DFT results

## chalcopyrite CuGaTe2 in I-42d, pair: Cu Ga
PET-MAD, in a cluster expansion on structures that the potential relaxed and DFT didn't results
disordering temperature from a cluster expansion fitted to a machine-learning potential: 1310 K
T for full site disorder (MLIP-based CE): 1390 K
antisite fraction at 1000 K from an MLIP-based cluster expansion: 0.2 %
E_ord (MLIP-CE): 69 meV per atom

## Ba2TiSe4 in P21/m
G0W0 from r2SCAN, before the exciton results
calculated Eg (G0W0, no excitonic correction): 3.18 eV

## Ga3AlN4 in P-4m2
HSE06 hybrid DFT results
calculated direct gap Eg^dir: 3.53 eV
calculated fundamental gap including spin–orbit effects: 3.52 eV
expt.: Al0.25Ga0.75N (alloy): optical gap = 4.2 eV (film, nanostructure, 10 K, approximate absorption edge, waveguide layer in GaN quantum dot heterostructure, photoluminescence excitation); Ga3AlN4 (alloy, P63mc): band gap = 3.95 eV (film, 106 nm, 300 K, spectroscopic ellipsometry)

## Cs2NaAsBr6 in Fm-3m
r2SCAN+rVV10 results
bulk elastic modulus: 22 GPa

## Pd32Be in Pm-3m, spin polarisation off
r2SCAN meta-GGA results
volume: 14.8 A^3/atom

## Ca5Sn2As6 in Pbam
r2SCAN+rVV10 results
shear modulus: 21 GPa
Young's modulus E: 55 GPa

## (211)-oriented AgCuAl2Se4 surface in I-4
r2SCAN meta-GGA results
surface energy per unit area: 0.51 J/m²

## Nb36CuGa17C18 in P-6m2
r2SCAN meta-GGA results
density: 7.68 g cm⁻³
energy relative to the most stable decomposition products: 9 meV per atom
energy of cohesion: 6.43 eV atom⁻¹
DOS at the Fermi level: 0.45 per eV per atom

## SmMg2Si2 in P4/mmm
r2SCAN meta-GGA results
bulk elastic modulus: 74 GPa

## Mg3FeAl9Si5 in P-62m, (11-22) surface, no spin
r2SCAN meta-GGA results
surface energy per unit area: 1.10 J/m²

## Sc3TeS in P21/m, neutral vacant S site (Va_{S})
r2SCAN meta-GGA results
change in net magnetic moment per vacancy: 3.77 μ_B

## Cd4TeSe3 in P-43m
DD-r2SCANH with spin-orbit coupling results
DD-r2SCANH minimum direct gap minus fundamental gap: 0.00 eV